Sc₂TlRbSe₄ (P6̄m2) was studied in WC (remark: doubtful: it includes the strain energy of another functional's geometry), where its E_f equals -1.43 eV per atom. CaMgTi4O10 (Amm2) (-0.5% uniaxial strain along [001]) was studied in r2SCAN+D3(BJ), where its computed energy gap equals 3.19 eV. Within DFT (r2SCAN), In₂CsP (I4₁/amd) is found to have a theoretical density of 3.481 g cm⁻³, a mean nearest-neighbour (NN) spacing of 2.936 Å, a lattice constant a of 9.851 Å, a lattice parameter c of 7.738 Å and a mean bond length between the In site and its 2 nearest neighbours of 2.646 Å. FeMn₂Ba₃O₉ (P3m1) (+1.5% biaxial (0001) strain at constant perpendicular cell length) was studied in PBEsol+DMFT, where its largest paramagnetic-state d-shell local moment at long times equals 3.872 μB and its maximum instantaneous local moment of a d shell equals 4.015 μB. Experiment gives unstrained Pb3O4 (P42/mbc) a band gap of 2.1 eV (diffuse reflectance spectroscopy). Within mBJ, Pb3O4 (P42/mbc) (-3.6% uniaxial strain along [110]) is found to have a computed energy gap of 1.82 eV. Within DFT (r2SCAN), SrB6 (Pm-3m) is found to have a bulk modulus B_0 of 153 GPa. When unstrained CdS (cubic, F-43m) is measured, the band gap is 2.41 eV. Within DD-RSH-CAM, cubic CdS (F4̄3m) (under +2.25% shear between [110] and [001]) is found to have a computed energy gap of 2.55 eV. Ru2Ta2C3 (C2/m) was studied in r2SCAN+rVV10, where its E_f equals -0.18 eV per atom. Within r2SCANh, WCo₂Si₃ (P4̄m2) ((001) in-plane biaxial strain of +0.8%) is found to have a computed smallest valence-to-conduction band gap at the same k-point of 1.186 eV. C6Cl2N2S4 (P21/c) was studied in r2SCAN+D4, where its computed energy gap equals 0.89 eV. Within PET-MAD-S 1.6 (machine-learned potential), MgRbCsI₄ (I4mm) is found to have an atomic volume of 45.3 A^3/atom. SnGe2STe2 (P-3m1) was studied in PET-MAD-S 1.6 (machine-learned potential) (remark: without LO-TO splitting), where its top zone-centre optical mode equals 185 1/cm. Within hybrid DFT (HSE06), Au₅CaSi₂ (Immm) is found to have a computed energy gap of 0.00 eV. Within MACE-MPA-0 (machine-learned potential), NbS (I41md) is found to have a Voigt–Reuss–Hill shear modulus of 87.80 GPa, a Young's modulus E in the Hill approximation of 238.6 GPa, a C11 of 423.1 GPa, a C12 of 251.3 GPa, a C13 of 213.8 GPa and a C33 of 352.8 GPa. Within DFT (PBEsol), Ru3Co5 (Pmm2) is found to have a N(E) within ~0.2 eV of E_F of 1.187 states/eV per atom, a spin polarization P close to the Fermi level of 8.62 % and a largest local spin magnetic moment μ_spin of 1.548 μB. Within DFT (r2SCAN), MnCdTe₂ (Cm) ((001) in-plane biaxial strain of +1%) is found to have an atomic volume of 33.8 A^3/atom. Within DFT (r2SCAN), Li2BaPH (Cmcm) is found to have an atomic volume of 17.7 A^3/atom. Experiment gives AuCs3Ge4 (Pmmn) a volume of 35.69 Å³/atom (diffraction). Within DFT (PBEsol), AuCs₃Ge₄ (Pmmn) is found to have an atomic volume of 35.3 A^3/atom. Within SevenNet-0 (machine-learned potential), Ru₇Ir (Fm3̄m) is found to have a Voigt–Reuss–Hill shear modulus of 24.31 GPa, a Young's modulus E in the Hill approximation of 70.89 GPa, a C11 of 310.6 GPa, a C12 of 265.8 GPa, a C44 of 25.70 GPa and a polycrystalline Poisson's ratio ν (Hill average) of 0.458. Within DD-r2SCANH, ZnSiO₃ (Ibam) ([001] axis strained by +2%, remaining dimensions unchanged) is found to have a computed smallest valence-to-conduction band gap at the same k-point of 7.800 eV. Pr₂GeBr₂ (P3̄m1) was studied in r2SCAN+D3(BJ), where its atomic volume equals 32.2 A^3/atom. Within hybrid DFT (HSE06), Mg₂CdS₂Se (R3m) is found to have a computed smallest valence-to-conduction band gap at the same k-point of 2.618 eV. Sr2UCu2S5 (C2/m) (+1% uniaxial strain along [001]) was studied in DFT (PBEsol), where its largest local spin magnetic moment μ_spin equals 1.735 μB, its strain energy equals 0.546 meV/atom and its longitudinal stress in uniaxial tension (+) or compression (−) equals 0.850 GPa. Within SevenNet-0 (machine-learned potential), In₂Ni₃PdZr₂ (P4̄m2) (remark: doubtful: it relaxed to a cell whose proportions differ from the given one's by over 8%) is found to have an E_f of -0.48 eV per atom. HfAlGe (Cmcm) (+1.5% biaxial strain in the (001) plane) was studied in SOGGA, where its N(E) within ~0.2 eV of E_F equals 0.414 states/eV per atom, its strain energy equals 3.488 meV/atom and its direction-averaged in-plane stress σ_ip (positive for tension) equals 2.287 GPa. Fe₄USi₄ (I4/m) was studied in SevenNet-0 (machine-learned potential) (remark: not the ground state), where its E_f equals -0.46 eV per atom. Within hybrid DFT (HSE06), CoCuLuBaO₅ (P4mm) is found to have a largest local spin magnetic moment μ_spin of 3.073 μB. Within DFT (r2SCAN), Ga₂Au₂Pd₃ (C2/m) is found to have a bulk modulus B_0 of 120 GPa. ZnBeSe₂ (Cc) was studied in GW (G0W0@r2SCAN), where its computed energy gap equals 3.82 eV. HfSnBr₆ (C2/m) was studied in rev-vdW-DF2 (remark: without LO-TO splitting), where its top zone-centre optical mode equals 199 1/cm. Cr3Si-type PtNb₃ ((110) in-plane biaxial strain of -3%) was studied in DFT-LDA, where its N(E) within ~0.2 eV of E_F equals 1.198 states/eV per atom. Within DFT (r2SCAN), AuNaSe (Cmcm) is found to have an E_f of -0.73 eV per atom.